DFT results

Compound & Symmetry & Case & expt. & Functional & Remark & Result \\
\hline
TiNbAlC & P$\bar{3}$m1 & Ta dopant on a Nb site (Ta$_{\mathrm{Nb}}$), substitution level 1/8 & - & PBEsol & - & DOS within ~0.4 eV of E$_F$ 0.337 states/eV per atom \\
dicesium oxide (11$\bar{2}$0) & R$\bar{3}$m & 10.7 Å thick layer & - & PBE & - & mean NN distance 2.700 Å; vertical distance between the film's topmost and bottommost nuclei 8.830 Å; min. internuclear distance 2.577 Å \\
Be$_5$Hf & P6/mmm & - & - & PBE & - & DOS within ~0.4 eV of E$_F$ 0.230 states/eV per atom \\
Mg$_3$SSe$_2$ & P3m1 & Sb dopant on a S site (Sb$_{\mathrm{S}}$), substitution level 1/4 & - & LDA & - & net spin magnetization integrated over the cell 1 μ_B; maximum spin magnetic moment on a single atom 0.702 μ_B \\
CoNiSi$_2$ & - & (010)-oriented slab, approximately 12 Å thick, indexed in the unit cell of the ordered structure & - & PBEsol & - & work function φ 4.3 eV \\
PtPdSi$_2$ & P2$_1$/m & Au dopant on a Pd site (Au$_{\mathrm{Pd}}$), at a (010) biaxial strain of -3% (ordered structure's axes), site fraction 1/8 & - & r2SCAN & - & DOS within ~0.4 eV of E$_F$ 0.227 states/eV per atom \\
Hf$_2$SiGe$_3$N$_8$ & Cm & - & - & SevenNet-l3i5 (machine-learned potential) & - & K$_0$ 202 GPa \\
tetragonal tungsten silicide (001) & I4/mmm & 11.7 Å thick layer & - & AM05 & doubtful: it includes the strain energy of another functional's geometry & specific surface energy 3.0 J/m2 \\
chalcopyrite lithium indium ditelluride (110) & I$\bar{4}$2d & 4.6 Å thick layer & bulk LiInTe2 (tetragonal, I-42d): band gap = 1.5 eV (direct) & HSE06@PBE & - & calculated band-gap energy 2.4 eV \\
2H-carborundum & P6$_3$mc & neutral interstitial Li atom (Li$_{\mathrm{i}}$), 48-atom simulation cell, -0.75% equibiaxial strain parallel to (0001) & undoped SiC (P63mc): band gap = 3.33 eV (optical) & r²SCAN+D3(BJ) & - & calculated largest eigenvalue gap in the neighborhood of the Fermi level 2.550 eV; calculated energy separation between the highest filled and lowest empty states 0.000 eV \\
In$_6$P$_3$As$_2$Sb & P$\bar{4}$m2 & neutral Sb on the As site (Sb$_{\mathrm{As}}$), 24-atom host supercell & - & LDA & - & calculated energy separation between the highest filled and lowest empty states 0.000 eV \\
MgIn2S4 & Fd-3m & - & volume = 21.80 Å³/atom (diffraction) & r2SCAN & - & volume per atom 23 Å³ per atom \\
HgTe & F-43m & (110) surface, 7.0 Å film & bulk HgTe (F-43m): band gap = 0.0 eV (300 K) & PBE & - & calculated band-gap energy 0.8 eV \\
MgZnGe$_2$O$_6$ & Cm & - & - & rigid-ion Morse (force field) & doubtful: the cell and its end members may not have kept one structure & energy relative to the composition-weighted average of MgGeO$_3$ and ZnGeO$_3$ in their Cm forms 6.714 meV per atom \\
silicon(IV) oxide (100) & P2$_1$ & 4.4 Å thick layer & SiO2 (amorphous, fused silica): mean surface energy = 0.3 J/m² (approximate, solid-vapour) & PET-OMAD-S+D3(BJ) (machine-learned potential) & - & specific surface energy 0.7 J/m2 \\
Sc$_3$AlIn$_2$N$_6$ & Cm & - & - & r2SCAN & - & volume per atom 11 Å³ per atom \\
arsenious sulfide & C2/m & - & As2S3 (orpiment, P21/c): band gap = 2.6 eV (approximate) & GW (G0W0 from PBE) & - & calculated band-gap energy 1.3 eV \\
Cu3Au-type MnNi$_3$ (111) & - & 6.2 Å thick layer & - & PBE & - & specific surface energy 2.0 J/m2 \\
L12 lanthanum tristannide & Pm$\bar{3}$m & - & volume = 27.17 Å³/atom (diffraction) & PBE & - & volume per atom 28 Å³ per atom \\
Cd$_2$AsCl (11$\bar{2}$0) & R3m & 8.8 Å thick layer & - & PBEsol & - & mean NN distance 2.552 Å; vertical distance between the film's topmost and bottommost nuclei 7.780 Å; min. internuclear distance 2.511 Å \\
Zr$_2$Sc$_2$InGa & P$\bar{6}$m2 & - & - & PBE & - & energy relative to the composition-weighted average of Sc$_4$InGa and Zr$_4$InGa in their P$\bar{6}$m2 forms 90.84 meV per atom \\
Si2CGe & P3m1 & (11-20) surface, 3.5 Å film & - & PBEsol & doubtful: it includes the strain energy of another functional's geometry & specific surface energy 0.5 J/m2 \\
PtHgSn & F$\bar{4}$3m & Ga dopant on a Pt site (Ga$_{\mathrm{Pt}}$), substitution level 1/8 & - & SevenNet-0 (machine-learned potential) & - & substitutional energy 0.6 eV \\
CdZn$_3$S$_2$Se$_2$ & Cm & In dopant on a Zn site (In$_{\mathrm{Zn}}$) (next to 4 Se), at a (11$\bar{2}$0) biaxial strain of +2.4% (ordered structure's axes), site fraction 1/12 & - & PBEsol & - & a 7.026 Å; cell length b 3.946 Å; lattice constant c 13.52 Å; average distance from the dopant site to its 4 nearest neighbors 2.651 Å; volumetric strain based on volume per atom 1.477 % \\